Simulation summary

antifluorite lithium selenide in Fm-3m, no. 225; DFT-PBEsol; enthalpy of formation -1.3 eV atom⁻¹ [expt.: formation enthalpy = -96 kcal/mol (298 K)]
tetragonal potassium borohydride; LAK; volume per atom 12 Å3/atom [expt.: volume = 12.01 Å³/atom (diffraction)]
geikielite (magnesium titanate) in R-3, no. 148; LAK; bulk modulus B_0 178 GPa [expt.: bulk modulus = 161 GPa (single crystal, high-pressure single-crystal X-ray diffraction)]
diopside (calcium magnesium metasilicate) in C2/c, no. 15; HSE06+D3; volume per atom 11 Å3/atom [expt.: volume = 10.98 Å³/atom (diffraction)]
Ba2BiInSe5 (barium bismuth indium selenide) in Cmc2_1, no. 36, structure from r2SCAN with the rVV10 vdW correction; HLE17; theoretical energy gap 1.5 eV [expt.: optical gap = 1.4 eV (powder, 298 K, diffuse reflectance)]
BeAl2O4 in Pnma; vdW-DF-cx; volume per atom 8 Å3/atom [expt.: volume = 8.14 Å³/atom (diffraction)]
RbFeMo2O8 in P-3m1; PBE+U; enthalpy of formation -2.0 eV atom⁻¹
stibiocolumbite (NbSbO4); r²SCANh; theoretical minimum direct band gap 3.80 eV [expt.: band gap = 3.1 eV (powder, diffuse reflectance)]
Sr2CaWO6 (strontium calcium tungsten oxide) in P2_1/c, no. 14; PBE0; theoretical energy gap 5.5 eV [expt.: band gap = 3.51 eV (double perovskite, powder, optical gap quoted from earlier work)]
ScCo2 in Fd-3m; vdW-DF2; cell length a 7.022 Å [expt.: a = 6.928 Å (MgCu2 type)]
Cs2AgVS4 (cesium silver vanadium sulfide) in Fddd, no. 70; HSE06+D3; theoretical minimum direct band gap 2.65 eV
Pb2O3 (lead sesquioxide) in P2_1/c, no. 14; DFT-PBEsol; theoretical minimum direct band gap 1.19 eV
VMoO5 (vanadyl molybdate) in P4/n, no. 85, cell and atomic positions from r²SCAN+U+rVV10; B3LYP; theoretical minimum direct band gap 3.32 eV [expt.: band gap = 1.6 eV (photoacoustic spectroscopy)]
spinel zinc chromite; AM05; volume per atom 10 Å3/atom [expt.: volume = 10.32 Å³/atom (298 K, diffraction)]
alpha-germanium selenide; PBE+D3 (remark: D3 may have made this false; of the electrons alone, at long wavelengths); refraction index 4.07; birefringence 0.262 [expt.: refractive index = 4.25 (at 589 nm)]
BaSm2ZnO5 in Pnma; DFT-PBE; static dielectric constant κ 27 [expt.: static permittivity = 19.5 (ceramic, at microwave frequency)]
ThO2 (thorium dioxide) in Fm-3m, no. 225; DFT-r2SCAN; cohesive energy 8.07 eV atom⁻¹ [expt.: cohesive energy = 7.95 eV per atom (cubic, atomization enthalpy at 298 K, thermochemical cycle)]
BaZnOS in Cmcm; DFT-HSE06; cell length a 3.963 Å; b lattice parameter 12.921 Å; cell parameter along the c axis 6.121 Å [expt.: a = 3.962, b = 12.854, c = 6.117 Å (240 K, diffraction, on the paper's own axes)]
rock-salt LaTe in Fm-3m; rev-vdW-DF2; rigidity modulus μ of the isotropic aggregate 22.8 GPa; orientation-averaged Young's modulus 60.5 GPa; isotropic transverse contraction ratio 0.329; second-order elastic constant C11 154 GPa; second-order elastic constant C12 11.4 GPa; second-order elastic constant C13 11.4 GPa
Ta2NiS5 (tantalum nickel sulfide) in Cmcm, no. 63; r²SCANh; cell length a 3.430 Å; b lattice parameter 12.781 Å; cell parameter along the c axis 15.144 Å [expt.: a = 3.415, b = 12.146, c = 15.097 Å (orthorhombic, earlier experimental structure determination, on the paper's own axes)]
layered LiVO2 in R-3m, no. 166; DFT-PBEsol; spin moment per V atom 1.01 Bohr magnetons
Ti3GeC2 in P6_3/mmc, no. 194; LAK; volume per atom 13 Å3/atom
cubic titanium tetrabromide; DFT-PBE; enthalpy of formation -1.2 eV atom⁻¹ [expt.: formation enthalpy = -1.34 eV/atom (298 K)]
rock-salt rubidium fluoride in Fm-3m, no. 225; vdW-DF3-opt2; cell length a 5.613 Å [expt.: a = 5.652 Å (cubic NaCl)]